| Compound | Symmetry | System | Theory | Remark | Result | experiment |
|---|---|---|---|---|---|---|
| HfZr2VN4 | Pmm2, No. 25 | ε_[010] = +1.2%, uniaxial | GGA-PBE | - | average volume per atom 11.5 A^3/atom | - |
| LaMnO3 | Pnma | - | r2SCAN meta-GGA | - | calculated band gap on the k-point mesh, which may exceed the true gap (0 if below 0.1 eV) 0.00 eV | - |
| TaVRe2 | P2/m, No. 10 | - | rev-vdW-DF2 | - | N(E) within ~0.2 eV of E_F 0.590 states/eV per atom; Fermi-surface average of v_F 5.484 10⁵ m/s | - |
| InGa2B2As5 | I-4m2 | - | PET-MAD-S 1.6 (machine-learned potential) | - | average volume per atom 19.8 A^3/atom | - |
| InGa3Al2P2As4 | P1, No. 1 | ε_[100] = -1%, uniaxial | HSE06@PBE | - | calculated electronic band gap 1.82 eV | - |
| MnFePtNi | P3m1 | - | r2SCAN meta-GGA | doubtful: it includes the strain energy of another functional's geometry | formation enthalpy 0.10 eV per atom | - |
| ordered Si0.5Sn0.5 | Fm-3m, No. 225 | - | r2SCAN meta-GGA | - | N(E) within ~0.2 eV of E_F 0.507 states/eV per atom; Fermi-surface average of v_F 12.89 10⁵ m/s; structural energy difference relative to the P3m1 form 262.2 meV atom⁻¹ | - |
| BaPd2SbBi | Pmm2, No. 25 | +1.2% (001) biaxial strain | SevenNet-0 (machine-learned potential) | - | average volume per atom 26.5 A^3/atom | - |
| Ca3PF3 | Pm-3m | - | r2SCAN meta-GGA | - | conduction-band effective mass 0.65 m_0 | - |
| tungsten dioxide | P21/c, No. 14 | - | vdW-DF-C09 | - | formation enthalpy -1.93 eV per atom | formation enthalpy = -134 kcal/mol |
| Mg2ZnO3 | P-3m1, No. 164 | ε_[0001] = +1%, uniaxial | GGA-PBE | - | average volume per atom 9.8 A^3/atom | - |
| ordered Sn0.125Si0.875C | P3m1, No. 156 | - | r2SCAN meta-GGA | - | calculated lowest direct bandgap 2.871 eV | - |
| Cr2CN | P4/mmm, No. 123 | - | GGA-PBEsol | not the ground state | N(E) within ~0.2 eV of E_F 0.720 states/eV per atom; Fermi-surface average of v_F 2.556 10⁵ m/s; spin polarization around the Fermi energy 27.36 %; largest atomic spin magnetic moment 1.891 μB | - |
| GaAl2N3 | C222, No. 21 | +2% (100) biaxial strain | r2SCAN meta-GGA | - | unit cell dimension a 4.316 Å; cell parameter along the b axis 13.51 Å; c 4.500 Å; density ρ 4.196 g cm⁻³; ⟨d_NN⟩ 1.912 Å; shortest N–X distance (X in the first shell) 1.899 Å | - |
| VHf2S3Se3 | P3m1, No. 156 | - | PBE+D3(BJ) | - | density ρ 6.403 g cm⁻³; ⟨d_NN⟩ 2.541 Å; unit cell dimension a 3.556 Å; c 17.55 Å; average of the 6 shortest interatomic distances from the Hf site 2.559 Å | - |
| BiSbSTe2 | R3m, No. 160 | -2% (0001) biaxial strain | PBE+D3(BJ) | - | unit cell dimension a 4.113 Å; c 29.56 Å; density ρ 7.110 g cm⁻³; ⟨d_NN⟩ 2.909 Å; shortest Bi–X distance (X in the first shell) 3.011 Å; longest Bi–neighbour distance in the first coordination sphere 3.266 Å | - |
| cubic tungsten(VI) oxide | - | -0.5% (001) biaxial strain | GGA-PBEsol | - | calculated lowest direct bandgap 1.583 eV | unstrained WO3 (P21/c): smallest direct gap = 3.5 eV (direct optical gap, photoelectrochemical) |
| Li2Au3H6 | C2/m, No. 12 | - | SevenNet-l3i5 (machine-learned potential) | - | average volume per atom 12.6 A^3/atom | - |
| In4GaB3N8 | P3m1, No. 156 | - | PET-OMAD-S (machine-learned potential) | - | lowest Γ-point phonon frequency excluding acoustic modes (imaginary reported as negative) -177.5 cm⁻¹ | - |
| FeIr3Ni3Ge | P4mm, No. 99 | - | MACE-MPA-0 (machine-learned potential) | not the ground state | formation enthalpy -0.07 eV per atom | - |
| Na6LiCuS4 | C2/m, No. 12 | - | GGA-PBE | - | formation enthalpy -1.02 eV per atom | - |
| MgCdS2 | P3m1 | -3% uniaxial strain along [11-20] | GGA-PBEsol | - | mean ε_trans 1.053 % | - |
| La2ScAlO6 | P4/mmm, No. 123 | - | GGA-PBE | - | density ρ 6.004 g cm⁻³; ⟨d_NN⟩ 2.089 Å; unit cell dimension a 3.974 Å; c 7.807 Å; average of the 6 shortest interatomic distances from the Sc site 2.017 Å | - |
| murdochite-type Ni6MnO8 | - | ε_[110] = -1%, uniaxial | GGA-PBE | not the ground state | average volume per atom 9.8 A^3/atom | unstrained Ni6MnO8 (Fm-3m): volume = 9.60 Å³/atom (diffraction) |